First-principles data

Formula	Symmetry	System	Functional	Remark	Result	experimental value
SrSeS	Cc, monoclinic	-	MACE-MPA-0 (machine-learned potential)	-	bulk modulus K 35 GPa	-
LiCu4PBi2	P4/mmm	-	PET-MAD-S 1.6 (machine-learned potential)	-	C11 49.14 GPa; C12 30.85 GPa; C13 40.67 GPa; C33 99.07 GPa; C44 -20.90 GPa	-
Ga2CS	P3m1	-	GW (G0W0 from LDA)	-	calculated energy gap 1.7 eV	-
AlSbP2Br2	P2/m, monoclinic	at 4 GPa	DFT-PBEsol	-	average volume per atom 21 A^3/atom	-
rhombohedral Sb	R-3m	-1% uniaxial strain along [11-20]	MS2	doubtful	density of electronic states g(E) within roughly 0.2 eV on either side of the Fermi level 0.120 states/eV per atom	-
PtCd2	Fm-3m	-	DFT-PBE	-	bulk modulus K 82 GPa	-
ordered Sn1.5Ge0.5C	P3m1, trigonal	-	DFT (LDA)	doubtful: it includes the strain energy of another functional's geometry	formation energy 0.8 eV/atom	-
ZnPbS2	P-6m2, hexagonal	-	rev-vdW-DF2	-	lattice parameter a 3.886 Å; c 17.33 Å; density 4.934 g/cc; avg. NN distance rNN 2.466 Å; shortest Zn nearest-neighbour distance 2.245 Å; maximum first-shell Zn–neighbour separation r_max 2.245 Å	-
Al2YLaSe6	R32, rhombohedral	-	vdW-DF-cx	-	electron effective mass 0.73 m_0	-
IrY	Pm-3m, cubic	on the lattice of LuIr	DFT-PBEsol	-	C44 76.05 GPa	-
Ta2HfC3	Immm, orthorhombic	-1.5% biaxial strain in the (001) plane, other dimensions held	PW91	-	density of electronic states g(E) within roughly 0.2 eV on either side of the Fermi level 0.277 states/eV per atom; strain energy 12.51 meV atom⁻¹; average in-plane normal stress (+ tensile, − compressive) -11.82 GPa	-
SnZnHgS4	I-4, tetragonal	-	DFT-PBEsol	-	lattice parameter a 5.588 Å; c 10.64 Å; density 5.126 g/cc; avg. NN distance rNN 2.372 Å; shortest Sn nearest-neighbour distance 2.418 Å; maximum first-shell Sn–neighbour separation r_max 2.418 Å	-
MoYSe3	P3m1, trigonal	-	PBE+D3(BJ)	-	total magnetic moment per atom 0.2 μ_B/atom	-
ordered Cd0.5Zn0.5S	P3m1, trigonal	+3% uniaxial strain along [11-20]	PW91	-	electron effective mass 0.14 m_0	-
ordered WS1.25Se0.75	Pm, monoclinic	+0.5% biaxial strain in the (001) plane	PET-OMAD-S+D3(BJ) (machine-learned potential)	-	average volume per atom 18 A^3/atom	-
GaInPSb	R3m, rhombohedral	-0.5% biaxial strain in the (0001) plane	DFT-PBEsol	-	lattice strain Δd/d0 of the (0001) planes 0.273 %	-
CdAg2GeSe4	Aem2, orthorhombic	-	PET-OMat-S (machine-learned potential)	-	average volume per atom 27 A^3/atom	-
GaScLa2O6	Fm-3m, cubic	-	DFT-PBEsol	-	lattice parameter a 7.886 Å; density 6.615 g/cc; avg. NN distance rNN 2.109 Å; shortest La nearest-neighbour distance 2.789 Å; maximum first-shell La–neighbour separation r_max 2.789 Å	-
wurtzite cadmium(II) sulfide	P63mc, hexagonal	-	DFT (r2SCAN)	doubtful: it includes the strain energy of another functional's geometry	energy relative to the R3m (form 1) phase -1.22 meV atom⁻¹	-
Al3Zn2	C2/m, monoclinic	+2% biaxial strain in the (100) plane	MACE-MPA-0 (machine-learned potential)	-	strain energy 2.089 meV atom⁻¹; average in-plane normal stress (+ tensile, − compressive) 1.067 GPa	-
NiAs-type MoN	P63/mmc	-	DFT-PBE	-	average volume per atom 10 A^3/atom	MoN (P63mc): volume 10.01 Å³/atom (diffraction)
ordered Si0.5Ge0.5	P3m1, trigonal	+1% uniaxial strain along [1-100]	HSE06@PBE	-	calculated minimum vertical band gap 1.037 eV	-
SnPbI6	-	freestanding sheet, +4.8% biaxial strain in its plane	GLLB-SC	doubtful	electron effective mass 3.25 m_0	-
In3PAsSb	Cm, monoclinic	+1.2% biaxial strain in the (100) plane	SevenNet-l3i5 (machine-learned potential)	-	average volume per atom 31 A^3/atom	-
h-ScN	P63/mmc	-3% uniaxial strain along [0001]	WC	doubtful: it includes the strain energy of another functional's geometry	strain energy 14.67 meV atom⁻¹	-
W2Mo5	C2/m	-	DFT-PBE	-	density of electronic states g(E) within roughly 0.2 eV on either side of the Fermi level 0.575 states/eV per atom	-
Cu5Pd	C2/m, monoclinic	+1.6% biaxial strain in the (010) plane, other dimensions held	DFT-PBE	-	density of electronic states g(E) within roughly 0.2 eV on either side of the Fermi level 0.321 states/eV per atom; strain energy 6.028 meV atom⁻¹; average in-plane normal stress (+ tensile, − compressive) 4.733 GPa	-
ZrSeTe	-	freestanding sheet, +3% biaxial strain in its plane	DFT-PBE	-	strain energy 13.00 meV atom⁻¹; average in-plane stress (tensile positive) 1.637 N/m	-
EuPd2Ge2	P4/nmm	at 12 GPa	DFT-PBE	-	calculated energy gap 0.0 eV	-
TeMoO6	P4mm, tetragonal	-	DFT-PBEsol	-	formation energy -1.4 eV/atom	-
FeCoRbF6	C2/m, monoclinic	-	PBE+U	-	largest local spin magnetic moment μ_spin 4.420 Bohr magnetons	-
titanium(IV) telluride	-	freestanding sheet	PET-OMat-S (machine-learned potential)	-	lowest q = 0 optical phonon frequency ν_opt (minus sign if imaginary) 93.69 1/cm	-